Simulation summary

We ran r²SCAN on Co2ZrGe in Fm-3m and found that its volume is 13.7 Å³ per atom.
In the lab, ZrO2 (P21/c) shows a volume of 11.72 Å³/atom (diffraction). When tetragonal ZrO2 (zirconium oxide) in I4/m, no. 87 is calculated with GGA-PBE, the volume is 16.5 Å³ per atom.
When CoCrO(AsO4) in C2/c is calculated with r2SCAN+U, the volume is 11.6 Å³ per atom.
When orthorhombic Ir2CrMnO5F3 in Pmn21, no. 31 is calculated with r²SCAN, the volume is 11.1 Å³ per atom.
Experimentally, TlAgSe (Pnma) has a volume of 25.11 Å³/atom (diffraction). When TlAgSe in Pnma is calculated with r²SCAN, the volume is 24.8 Å³ per atom.
We ran r2SCAN+U on tetragonal CuVO3 (copper vanadium oxide) in I4/mmm, no. 139 and found that its volume is 44.9 Å³ per atom.
When monoclinic CuBa2O2I2 in P21/m, no. 11 is calculated with r2SCAN+rVV10, the volume is 26.5 Å³ per atom.
As measured, Nb2O5 (C2/m) has a volume of 14.64 Å³/atom (diffraction). When monoclinic Nb2O5 (niobium oxide) in C2/m, no. 12 is calculated with r2SCAN+rVV10, the volume is 13.0 Å³ per atom.
We ran r2SCAN+U on monoclinic Li4Mo5O10 (lithium molybdenum oxide) in C2/m, no. 12 and found that its volume is 10.7 Å³ per atom.
We ran r2SCAN+rVV10 on AgVCl6 in R-3 and found that its volume is 21.9 Å³ per atom.
We ran r²SCAN on hexagonal Na2Cu5S5 (sodium copper sulfide) in P-6m2, no. 187 and found that its volume is 17.0 Å³ per atom.
When monoclinic FeP2O7 in P21, no. 4 is calculated with r²SCAN, the volume is 12.3 Å³ per atom.